DFT results

beta-Ca2SiO4 / r2SCAN / mean atomic volume: 12.2 Å^3/atom; vs measured: volume = 12.37 Å³/atom (diffraction)
GdAlO3 in R-3c / r2SCAN / mean atomic volume: 10.3 Å^3/atom; vs measured: GdAlO3 (Pnma): volume = 10.38 Å³/atom (295 K, diffraction)
alpha′-P4Se3 / r2SCAN+rVV10 / mean atomic volume: 26.6 Å^3/atom
Li2AuGeTe4 in I-42m / r2SCAN+rVV10 / mean atomic volume: 29.4 Å^3/atom